DFT results

Task: estimate the DFT (PBEsol) result for Sc2Fe (I4/mcm).
Answer: near-Fermi-level density of states (DOS, window half-width ≈ 0.2 eV) 1.041 states/eV per atom, G_Hill 21.97 GPa, VRH-averaged elastic modulus E 61.14 GPa, c11 140.8 GPa, c12 79.12 GPa and c13 61.62 GPa

Task: estimate the MACE-MPA-0 (machine-learned potential) result for AlMoTiC (P6₃mc).
Answer: c44 111.5 GPa, Poisson's ratio νH in the Hill approximation 0.271, longitudinal sound speed in the polycrystalline material 7.703 km/s, shear sound speed (polycrystalline) 4.316 km/s and Debye temperature derived from elastic moduli 602.9 K

Task: estimate the DFT (PBEsol) result for AlGa₂N₃ (P3m1) (-1% biaxial strain in the (0001) plane).
Answer: length of lattice vector a 3.120 Å, c-axis lattice parameter 7.751 Å, mass density 5.295 g/cm³, ⟨dNN⟩ 1.909 Å, minimum first-shell distance around Al 1.887 Å and d_max from Al to its first coordination shell 1.901 Å

Q: What does revTPSS give for AlScN₂ (P3m1)?
A: The effective mass of electrons is 1.21 mₑ.

Q: What does BLYP give for TiTaCo6 (P-6m2)?
A: The near-Fermi-level density of states (DOS, window half-width ≈ 0.2 eV) is 1.108 states/eV per atom.

Task: estimate the DFT (PBE) result for NbTi₂B₆ (R3̄m).
Answer: atomic volume 8.9 Å3/atom

Q: What does r2SCAN meta-GGA give for CuY (Pm3̄m)?
A: The E_form is -0.25 eV atom⁻¹.
Measurements on it find a formation enthalpy of -39 kJ/mol.

Task: estimate the DFT (PBEsol) result for Ti₂CGe MAX phase (at 12 GPa).
Answer: near-Fermi-level density of states (DOS, window half-width ≈ 0.2 eV) 0.355 states/eV per atom

Task: estimate the SevenNet-l3i5 (machine-learned potential) result for B1 ZrN.
Answer: atomic volume 12.3 Å3/atom
When it is measured, the volume is 11.99 Å³/atom (diffraction).

Q: What does DFT-LDA give for half-Heusler FeNbSb?
A: The atomic volume is 16.7 Å3/atom.

Q: What does PET-OMAD-S (machine-learned potential) give for TiTaC₂ (P4/mmm)?
A: The atomic volume is 10.4 Å3/atom.

Task: estimate the GW (G0W0@PBE) result for cubic GaP (at 1.5 GPa).
Answer: calculated smallest valence-to-conduction band gap at the same k-point 2.823 eV
As measured, GaP (zincblende, F-43m) at ambient pressure has a smallest direct gap of 2.78 eV (300 K, at zone centre).

Task: estimate the DFT-LDA result for GaB2As2Sb (I-4m2).
Answer: lowest ω_opt(Γ) (< 0 if imaginary) 86.54 cm⁻¹

Q: What does r2SCAN meta-GGA give for GaAlP2 (P-4m2) (-1% biaxial strain in the (001) plane)?
A: The hole effective mass mh* harmonically averaged over directions is 0.292 mₑ, the E(ε) − E(0) is 1.781 meV/atom and the mean in-plane stress (negative in compression) is -1.513 GPa.

Task: estimate the DFT (PBEsol) result for diamond-cubic Ge (+1.5% biaxial strain in the (001) plane).
Answer: G_Hill 46.44 GPa, VRH-averaged elastic modulus E 111.6 GPa, E(ε) − E(0) 3.667 meV/atom, mean in-plane stress (negative in compression) 1.752 GPa, Poisson's ratio νH in the Hill approximation 0.202 and longitudinal sound speed in the polycrystalline material 4.891 km/s
Experimentally, unstrained Ge (Fd-3m) has a shear modulus of 54.8 GPa, a Young's modulus of 132 GPa, a Poisson's ratio of 0.27 (298 K) and a longitudinal speed of sound of 5.41 km/s.

Task: estimate the DFT (PBEsol) result for zinc-blende BeTe (at 2 GPa).
Answer: Poisson's ratio νH in the Hill approximation 0.243, longitudinal sound speed in the polycrystalline material 4.847 km/s, shear sound speed (polycrystalline) 2.824 km/s and Debye temperature derived from elastic moduli 335.8 K

Task: estimate the DFT (PBEsol) result for TaNb2C3 (P-3m1).
Answer: (ρλ)_ab 7.782 10⁻¹⁶ Ω m², ρ × λ parallel to the c axis 7.917 10⁻¹⁶ Ω m², Poisson's ratio νH in the Hill approximation 0.223, longitudinal sound speed in the polycrystalline material 7.857 km/s, shear sound speed (polycrystalline) 4.693 km/s and Debye temperature derived from elastic moduli 695.5 K

Q: What does DFT-LDA give for AlPtLi₂ (F4̄3m)?
A: The lowest ω_opt(Γ) (< 0 if imaginary) is 215.0 cm⁻¹.

Task: estimate the GW (G0W0@PBE) result for layered RhLiO₂.
Answer: calculated smallest valence-to-conduction band gap at the same k-point 2.663 eV

Task: estimate the PET-MAD-S 1.6 (machine-learned potential) result for zinc-blende AlAs (F-43m).
Answer: atomic volume 22.9 Å3/atom
Measurements on AlAs (F-43m) find a volume of 22.67 Å³/atom (diffraction).

Task: estimate the DFT (PBE) result for L12 Cu₃Au (Pm3̄m).
Answer: atomic volume 13.5 Å3/atom
When it is measured, the volume is 13.08 Å³/atom (diffraction).

Task: estimate the PET-OMAD-S (machine-learned potential) result for Cs2NaYCl6 (Fm-3m).
Answer: atomic volume 30.3 Å3/atom
Experiment gives it a volume of 30.97 Å³/atom (diffraction).

Task: estimate the r2SCAN meta-GGA result for B2 PdBe (Pm3̄m).
Answer: calculated E_gap 0.00 eV

Task: estimate the DFT (PBEsol) result for Mg2HgSeTe2 (I-4m2).
Answer: bulk modulus B0 41 GPa

Q: What does DFT (PBEsol) give for delafossite AgInO2 (R-3m) (+3.6% biaxial strain in the (0001) plane, other dimensions held) (remark: doubtful: the gap is so narrow that the bands may be crossed or inverted)?
A: The calculated smallest valence-to-conduction band gap at the same k-point is 0.831 eV.
Measurements on unstrained AgInO2 (3-layer polytype, R-3m) find a smallest direct gap of 3.0 eV (powder, diffuse reflectance).

Task: estimate the AM05 result for B2 AlCo (Pm3̄m) (at 3 GPa).
Answer: near-Fermi-level density of states (DOS, window half-width ≈ 0.2 eV) 0.391 states/eV per atom and avg. Fermi velocity vF 3.016 10⁵ m/s

Task: estimate the r2SCAN meta-GGA result for RuO₂ (P4₂/mnm) (at 6 GPa).
Answer: ρ × λ parallel to the c axis 14.81 10⁻¹⁶ Ω m²

Q: What does SevenNet-l3i5+D3(BJ) (machine-learned potential) give for YKS₂ (R3̄m) (-0.75% biaxial strain in the (0001) plane)?
A: The E(ε) − E(0) is 0.829 meV/atom and the mean in-plane stress (negative in compression) is -0.710 GPa.

Q: What does PET-MAD-S 1.6 (machine-learned potential) give for NiAs-type CuSn?
A: The G_Hill is 6.34 GPa, the VRH-averaged elastic modulus E is 18.50 GPa, the c11 is 76.18 GPa, the c12 is 69.16 GPa, the c13 is 79.73 GPa and the c33 is 119.6 GPa.

Task: estimate the B3LYP result for zinc-blende ZnS (F4̄3m).
Answer: calculated E_gap 3.63 eV
As measured, it has a band gap of 3.6 eV (β, 0 K).

Q: What does DFT (PBEsol) give for rutile SnO₂ (+0.75% biaxial strain in the (001) plane)?
A: The longitudinal sound speed in the polycrystalline material is 6.631 km/s, the shear sound speed (polycrystalline) is 3.589 km/s and the Debye temperature derived from elastic moduli is 516.5 K.
Experiment gives unstrained SnO2 (P42/mnm) a longitudinal speed of sound of 7.046 km/s (single crystal, Voigt-Reuss-Hill average of ultrasonic elastic constants) and a Debye temperature of 570 K. Experiment gives unstrained SnO2 (rutile, P42/mnm) a transverse speed of sound of 3.818 km/s (298 K, Hill average from single-crystal constants, ultrasonic pulse).

Task: estimate the HSE06@PBE result for rock-salt SrTe.
Answer: calculated smallest valence-to-conduction band gap at the same k-point 3.237 eV
Experimentally, SrTe (Fm-3m) has a smallest direct gap of 3.6 eV (optical spectroscopy).